DFT results

r2SCAN+rVV10 predicts that Cd2ZnBeS4 [I-4] has a rigidity modulus of 29 GPa and a Young's modulus E of 77 GPa. r2SCAN gives Nd2Ti3O9(20-1) surface [Cm] a surface formation energy of 1.13 J m⁻². r2SCAN predicts that the (001) surface of Cs2Li2CuGaS4 [Ibam] has an ionization potential of 1.82 eV. r2SCAN predicts that ThCr2Si2-type LaCo2Si2 [I4/mmm] has a mean E_vac for a set of vacancies of 2.28 eV. r2SCAN predicts that Tl2Co2O7 [Fd-3m] has a cell volume per atom of 10.7 Å³ per atom. r2SCAN gives Ta2WPt(001) surface [P4/nmm] a r2SCAN molecular adsorption energy of H2O of -0.50 eV. r2SCAN+U predicts that a neutral missing oxygen atom in BaCo2(AsO4)2 [R-3] has a change in total supercell magnetisation on introducing a vacancy of 0.00 μB. r2SCAN+rVV10 gives K2Y5Bi4Se2 [R-3m] a cell volume per atom of 33.5 Å³ per atom. r2SCAN predicts that La15Ge9O [P63mc] (remark: the magnetic order is undecided) has a magnetic moment per atom of 0.11 μ_B/atom. r2SCAN gives ScNi5 [F-43m] a spin polarization of the current (negative for minority spin) of 15 %, a minimum plasma frequency over all directions of 3.24 eV, a plasma frequency maximized over polarization directions of 3.24 eV, a resistivity–MFP product of 12.9 10⁻¹⁶ Ω m², a (ρλ)_min (best transport axis) of 12.9 10⁻¹⁶ Ω m² and a worst-axis ρλ product of 12.9 10⁻¹⁶ Ω m². PBEsol gives ZrSiSe [P4/nmm] a rigidity modulus of 81 GPa and a Young's modulus E of 197 GPa. r2SCAN predicts that NiPt5GaAl [P4/mmm] has a bulk modulus B of 234 GPa. r2SCAN gives RaSmCdPSe2 [Cmcm] a bulk modulus B of 44 GPa. r2SCAN gives Nb3HC2O(0001) surface [P-3m1] a surface formation energy of 0.04 J m⁻². r2SCAN+rVV10 predicts that Pb17BiTi6O36 [Pm] has a magnetic moment per atom of 0.00 μ_B/atom. r2SCAN+rVV10 gives Th13O14Te12 [I4/mmm] a surface energy weighted by Wulff facet area fractions of 0.56 J m⁻², a percentage area of the main crystallographic form in the equilibrium habit of 69 %, a Wulff shape flatness of 4.34, a Wulff shape elongation of 1, a sphericity (Wulff construction) of 0.65 and a formation energy of a 5 nm nanoparticle of -2.891 eV per atom. HSE06+D3 gives Hg4CdS5 [R3m] a cell volume per atom of 24.8 Å³ per atom. revTPSS predicts that KMo6Se2S10 [P-1] has a formation enthalpy of -0.82 eV per atom. r2SCAN gives RbCa3FeNb3O13 [P21] a magnetic moment per atom of 0.00 μ_B/atom. r2SCAN predicts that Ca3Y3Al2 [Im-3m] has a formation enthalpy of -0.10 eV per atom. LDA predicts that Nb5Sn4 [I4/m] has a bulk modulus B of 110 GPa. vdW-DF-cx predicts that BiS2 [C2/m] has a calculated energy band gap of 0.96 eV. In the lab, it shows a band gap of 1.1 eV (monoclinic high-pressure phase, powder, UV-Vis-NIR spectroscopy). r2SCANh gives Ti2Si2O7 [C2/m] a formation enthalpy of -3.13 eV per atom. r2SCAN+rVV10 gives Ta4Bi [I4/mmm] a cell volume per atom of 21.0 Å³ per atom. r2SCAN gives Fe7Pd3 [C2/m] an energy change from FM to the most stable non-FM ordering of 31 meV per magnetic atom. r2SCAN+rVV10 gives the (0001) surface of Ba2NI [R-3m] (remark: may be polar) a surface formation energy of 1.12 J m⁻². an estimate of Ce³⁺'s light (r2SCAN+U ΔSCF and a learned potential's force constants) gives Rb4Sr2ZrNbO7N [Pc] a Ce(III) luminescence Stokes shift (est.) of 0.42 eV and a predicted full width at half maximum of each of the two Ce³⁺ emission sub-bands at 300 K of 267 meV. r2SCAN+rVV10 predicts that NaZn3AlS5 [P212121] has a rigidity modulus of 31 GPa and a Young's modulus E of 81 GPa. r2SCAN+rVV10 gives a (0001)-oriented surface of skippenite (Bi2TeSe2) [R-3m] an ionization potential of 5.85 eV. r2SCAN predicts that Pt2ZnO [Cmcm] (no spin) has a formation enthalpy of -0.54 eV per atom. r2SCAN+rVV10 gives Ta8W [P-31m] (face: (2 2 1)) a contribution of {221} to the surface area of the equilibrium crystal shape (ECS) of 10 %. r2SCAN gives K2MgSi [P63/mmc] a cell volume per atom of 32.2 Å³ per atom.